DFT results

Zr6MoSb2 (P-62m)
functional: PBEsol
total magnetic moment per atom: 0.00 μ_B/atom

PbFCl-type CaHBr
functional: r²SCAN
E_f: -1.53 eV per atom

CsI3 (Pnma)
functional: r²SCAN
ρ_calc: 4.27 g/cm3
atomization energy per atom: 2.07 eV per atom
measured: density 4.47 g/cm³

2H delafossite CuAlO2
functional: r²SCAN
volumetric lattice heat capacity C_V/V at 298 K from r2SCAN harmonic phonons: 2.93 MJ/(m³·K)

CsZnAuCl4 (C2)
functional: HSE06, on the structure from r2SCAN+rVV10
high-frequency dielectric constant (HSE06): 2.75

BaHfSe3 (Pnma)
functional: r2SCAN+rVV10
E_f: -1.91 eV per atom

BiTaOF6 (Pnma)
functional: HSE06, on the structure from r2SCAN, of the electrons alone, at long wavelengths
HSE06 birefringence: 0.277
index of refraction calculated with HSE06: 1.715

Li2CN2 (I4/mmm)
functional: r2SCAN+D4
V/N: 11.6 Å3/atom
measured: volume 11.78 Å³/atom (diffraction)

Li16Sr6AgSi6 (Fm-3m)
functional: r²SCAN
ρ_calc: 2.49 g/cm3
E_compound − E_competing phases: -2 meV per atom
atomization energy per atom: 2.62 eV per atom
density of states at the Fermi energy: 0.11 per eV per atom

CsLiSn2 (R-3m)
functional: r²SCAN
E_f: -0.34 eV per atom

ordered Cs0.5Na0.5AcO2 (R3m)
functional: GW (G0W0 from r2SCAN)
calculated energy gap: 4.50 eV

Li2ScH4 (R-3m)
functional: r²SCAN
total magnetic moment per atom: 0.00 μ_B/atom

Rh3Ga2Pb (P6/mmm)
functional: r2SCAN+rVV10
V/N: 17.5 Å3/atom

CsHg2ScCl6 (C2/m)
functional: r2SCAN+rVV10
total magnetic moment per atom: 0.00 μ_B/atom

CaZnI (P-3m1)
functional: r2SCAN+rVV10
V/N: 30.7 Å3/atom

KSiBO4 (Pna21), gap: HSE06, wavelength: 589, thickness: 500
functional: an independent-particle absorption spectrum (r2SCAN, shifted to HSE06's gap)
calculated energy of the absorption threshold above the fundamental gap: 1.25 eV
589 nm refractive index: 1.58
birefringence at 589 nm: 0.011